According to r2SCAN, NaSiBO4 in I-4 has a ρ of 2.79 g/cm^3.
At the PBE level, La2Sc2Pd9Al6 in R-3m shows a cell volume per atom of 17.7 Å^3/atom.
According to r2SCAN, Pb6Nb2S11 in P-3 has a ρ of 4.98 g/cm^3, a signed distance to the hull of all other phases (positive above) of 100 meV atom⁻¹ and a cohesive energy Ec of 3.99 eV/atom.
According to r2SCAN, Y3AlO6 in Cmc21 has a ρ of 4.96 g/cm^3, a signed distance to the hull of all other phases (positive above) of 15 meV atom⁻¹ and a cohesive energy Ec of 7.04 eV/atom.
At the HSEsol level, AlBS3 in P-1 shows a magnetization M of 0.00 μB/atom.
According to r2SCAN+U, Li3Fe2GaO6 in P-3m1 has a ρ of 4.57 g/cm^3 and a signed distance to the hull of all other phases (positive above) of 32 meV atom⁻¹.
At the r2SCAN level, TlYSn2S4 in R-3m shows a calculated minimum direct band gap of 1.10 eV.
According to r2SCAN, LaAsO4 in I41/amd has a bulk elastic modulus of 117 GPa.
At the r2SCAN+rVV10 level, Tl2VOF5 in Imm2 shows a magnetization M of 0.00 μB/atom.
At the LDA level, KHgBi in I41md shows a magnetization M of 0.00 μB/atom.
According to r2SCAN, RbAlMo2O8 in P-3 has a calculated VBM–CBM gap of 4.49 eV.
At the r2SCAN+rVV10 level, Bi2ZnTiO6 in I4mm shows a ρ of 7.94 g/cm^3, a signed distance to the hull of all other phases (positive above) of 49 meV atom⁻¹ and a cohesive energy Ec of 4.86 eV/atom.
At the r2SCAN level, MgCrO4 in Cmcm shows a calculated VBM–CBM gap of 2.67 eV.
According to r2SCAN, LiNiO2 in C2/m (remark: the crystal is unstable) has an O2 release energy of 3.11 eV per molecule.
According to HSE06, Rb4S3 in Pmmm has a calculated minimum direct band gap of 2.65 eV.
At the r2SCAN level, As in P2/m shows a formation energy from the elements of 0.01 eV/atom. In experiments on As (yellow), the formation enthalpy is 14.6 kJ/mol (relative to grey arsenic).
At the HSE06 level, AgCuF4 in P21/c shows a calculated VBM–CBM gap of 2.60 eV.
According to DD-r2SCANH, α-ScO(OH) in Pnma has a calculated VBM–CBM gap of 7.92 eV.
At the r2SCAN+rVV10 level, Bi2InTe3Cl3 in P31m shows a calculated VBM–CBM gap of 1.91 eV.
At the r2SCAN level, Ti4FeSi3 in I4/mcm shows a cell volume per atom of 14.5 Å^3/atom.
At the G₀W₀@r2SCAN (with r2SCAN's spin-orbit coupling added) level, fluorite-type HgF2 shows a calculated G0W0+SOC direct band gap of 3.28 eV and a calculated Eg,dir − Eg (G0W0+SOC) of 0.00 eV.
At the r2SCAN level, RhBi2 in P21/c shows a cell volume per atom of 24.8 Å^3/atom. Experiment gives it a volume of 24.14 Å³/atom (diffraction).
According to RPBE, NaCl-type LaS (compare: elements) has a volume calculated with the RPBE functional of 26.06 Å^3/atom and a RPBE enthalpy of formation ΔHf at 0 K of -2.075 eV/atom. In experiments on LaS (Fm-3m), the volume is 25.08 Å³/atom (diffraction) and the formation enthalpy is -472.4 kJ/mol (cubic, 298 K).
At the r2SCAN+rVV10 level, Rb5Nb4VO15 in Pm shows a shear modulus μ of 30 GPa and an E of 76 GPa.